Simulation summary

Task: estimate the DFT-PBE result for ordered In$_{0.5}$Sc$_{0.5}$N (space group P-4m2).
Answer: m$_e$* 0.27 m₀

Task: estimate the LAK result for ordered Al$_{0.5}$In$_{0.5}$Sb (space group P-4m2).
Answer: m$_e$* 0.05 m₀

Task: estimate the PBE+D3 result for AlBN$_2$ (space group R3m).
Answer: m$_e$* 0.42 m₀

Q: What does DFT-PBE give for zinc-blende AlP (space group F-43m) (at 1.5 GPa)?
A: The m$_e$* is 0.32 m₀.

Task: estimate the DFT-r2SCAN result for calcite calcium carbonate (uniaxially strained by +3% along [0001], zero transverse strain) (remark: doubtful).
Answer: m$_e$* 1.74 m₀

Task: estimate the DFT (LDA) result for ZrPtGe (space group F-43m).
Answer: m$_e$* 1.13 m₀

Task: estimate the DFT (LDA) result for ordered Ga$_{0.75}$Al$_{0.25}$P (space group R3m) (in the Ga$_3$AlAs$_4$ lattice).
Answer: m$_e$* 0.08 m₀

Q: What does DFT-PBEsol give for ferroelectric lithium niobate (space group R3c) (external pressure of 16 GPa)?
A: The m$_e$* is 1.07 m₀.

Task: estimate the DFT (LDA) result for rock-salt LiCl (space group Fm-3m).
Answer: m$_e$* 0.46 m₀

Task: estimate the DFT-r2SCAN result for ZnCSe$_3$ (space group R-3c) (remark: doubtful: the gap is so narrow that the bands may be inverted).
Answer: m$_e$* 0.28 m₀

Q: What does PBE+D3(BJ) give for zinc-blende gallium nitride (space group F-43m)?
A: The m$_e$* is 0.14 m₀.
Experiment gives it an electron mass of 0.15 m_e (zincblende, band edge).

Q: What does LAK give for ordered Sc$_{0.5}$Al$_{0.5}$N (space group R3m) (uniaxially strained by +1.6% along [1-100], zero transverse strain) (remark: doubtful: the k-points may have missed a band edge, or a crossing of bands)?
A: The m$_e$* is 1.83 m₀.

Q: What does DFT-PBE give for CaMgS$_2$ (space group P4/mmm)?
A: The m$_e$* is 0.33 m₀.

Q: What does DFT (LDA) give for vacancy-ordered double perovskite cesium tin(IV) chloride?
A: The m$_e$* is 0.55 m₀.

Q: What does DFT-PBE give for Al$_3$P$_2$N (space group Cmc2$_1$) (remark: doubtful)?
A: The m$_e$* is 0.37 m₀.

Q: What does LAK give for zinc selenide (space group F-43m) (in the ZnS lattice)?
A: The m$_e$* is 0.17 m₀.
When unstrained ZnSe (zincblende, F-43m) is measured, the electron mass is 0.14 m_e (300 K).

Q: What does PBEsol+D3(BJ) give for 3C-silicon carbide?
A: The m$_e$* is 0.27 m₀.
Experimentally, SiC (F-43m) has an electron mass of 0.31 m_e (zincblende).

Q: What does DFT (LDA) give for ordered In$_{0.5}$Ga$_{0.5}$P (space group P3m1)?
A: The m$_e$* is 0.09 m₀.
Measurements on In0.5Ga0.5P (alloy, F-43m) find an electron mass of 0.092 m_e (film, optically detected cyclotron resonance).

Q: What does PBEsol+D3(BJ) give for B3PAsSb (space group Imm2)?
A: The m$_e$* is 0.33 m₀.

Q: What does DFT-PBE give for B1 cesium fluoride?
A: The m$_e$* is 0.43 m₀.

Task: estimate the DFT-PBE result for wurtzite zinc oxide (space group P6$_3$mc) (+2.25% equibiaxial strain in (0001), other strain components zero).
Answer: m$_e$* 0.12 m₀
Experiment gives unstrained ZnO (wurtzite, P63mc) an electron mass of 0.24 m_e.

Q: What does DFT-PBE give for Li$_8$SeO$_3$ (space group Pm-3m)?
A: The m$_e$* is 0.56 m₀.

Q: What does DFT (LDA) give for ScAl2N3 (space group I-4m2)?
A: The m$_e$* is 0.46 m₀.

Q: What does PW91 give for wurtzite CuI (space group P63mc)?
A: The m$_e$* is 0.15 m₀.
Measurements on CuI (F-43m) find an electron mass of 0.33 m_e (from emission band temperature shift, exciton-electron collision emission).

Task: estimate the PBE+SOC result for ZnTe (space group F-43m).
Answer: m$_e$* 0.08 m₀
Experimentally, it has an electron mass of 0.122 m_e (cubic).

Task: estimate the PBE+D3 result for c-boron arsenide (-1.2% isotropic strain within the (001) plane).
Answer: m$_e$* 0.29 m₀

Q: What does WC give for Al3AsSb2 (space group P3m1)?
A: The m$_e$* is 0.09 m₀.

Q: What does SCAN give for rock-salt barium selenide (space group Fm-3m)?
A: The m$_e$* is 0.39 m₀.

Task: estimate the revTPSS result for BeZnS2 (space group P63mc).
Answer: m$_e$* 0.40 m₀

Task: estimate the DFT (LDA) result for w-aluminum nitride.
Answer: m$_e$* 0.32 m₀

Q: What does PBE+D3 give for fluorite calcium fluoride (-1% isotropic strain within the (111) plane)?
A: The m$_e$* is 0.55 m₀.

Q: What does DFT-PBEsol give for rutile tin dioxide?
A: The m$_e$* is 0.18 m₀.
Experiment gives SnO2 (P42/mnm) an electron mass of 0.3 m_e (density-of-states).